- CoPt3Ni2Si3 (Imm2, orthorhombic), +1% uniaxial strain along [001]: r²SCAN volume 13.4 Å³ per atom
- Al2Te3 (C2/c, monoclinic): r²SCAN volume 27.9 Å³ per atom
- Cs2K2ZnBi2 (R-3m): HSE06 volume 50.7 Å³ per atom
- Cs2K2HgSb2 (R-3m, rhombohedral): HSE06 volume 51.2 Å³ per atom
- Cs5CuO2Te (P4/mmm): SevenNet-0 (machine-learned potential) volume 38.3 Å³ per atom
- CsHgGaF6 (P312, trigonal): PBEsol volume 19.8 Å³ per atom
- ScLi4Sn (F-43m, cubic): SevenNet-0 (machine-learned potential) volume 17.3 Å³ per atom
- Ba2SiSe2S2 (P21/m, monoclinic): PBEsol volume 27.4 Å³ per atom
- Bi2SbGaS6 (R3m, rhombohedral): SevenNet-l3i5+D3(BJ) (machine-learned potential) volume 22.8 Å³ per atom
- Mo4S2Te3Se3 (Pm): r2SCAN+rVV10 volume 21.7 Å³ per atom
- CdAlInS2Te2 (C2): PBEsol+D3(BJ) volume 27.3 Å³ per atom
- Cs2LiVI6 (P-3m1, trigonal), +1% uniaxial strain along [0001]: vdW-DF2 volume 42.2 Å³ per atom
- Hf4TiPt3 (Cmmm, orthorhombic): r²SCAN volume 18.4 Å³ per atom
- rock-salt HgSe (Fm-3m), at 6 GPa: PBEsol volume 21.4 Å³ per atom; vs experiment: HgSe (F-43m) at ambient pressure: volume 27.98 Å³/atom (diffraction)
- Ru2NiGeSi2 (P4/mmm, tetragonal): SevenNet-l3i5 (machine-learned potential) volume 12.8 Å³ per atom
- ordered Sr2Zn0.5Cd0.5Si2OS6 (P-4, tetragonal), +1% uniaxial strain along [100]: r²SCAN volume 23.1 Å³ per atom
- Ta2SnO6 (C2/c, monoclinic): r²SCAN volume 13.0 Å³ per atom; vs experiment: Ta2SnO6 (Cc): volume 12.85 Å³/atom (diffraction)
- W, -1% uniaxial strain along [110]: GFN1-xTB (tight binding) volume 17.0 Å³ per atom; vs experiment: unstrained W (Im-3m): volume 15.85 Å³/atom (298 K, diffraction)
- C6H8N2O2 (P21/c, monoclinic), at 1.5 GPa: PET-OMat-S+D3(BJ) (machine-learned potential) volume 7.9 Å³ per atom; vs experiment: C6H8N2O2 (P21/c) at ambient pressure: volume 8.64 Å³/atom (173 K, diffraction)
- ordered In0.2Ga0.4Al0.4P (I-4m2, tetragonal), -1.5% biaxial strain in the (001) plane: PET-OMat-S (machine-learned potential) volume 21.5 Å³ per atom
- In3AuAl3Ge2 (P-62m, hexagonal): r²SCAN volume 20.0 Å³ per atom
- PbSiGe2 (Pmm2, orthorhombic), +1.5% biaxial strain in the (001) plane: HSE06 volume 26.5 Å³ per atom
- SrAg3 (R-3m, rhombohedral): LDA volume 22.9 Å³ per atom
- HfWN2 (P-6, hexagonal), +1.6% biaxial strain in the (10-10) plane: LDA volume 11.4 Å³ per atom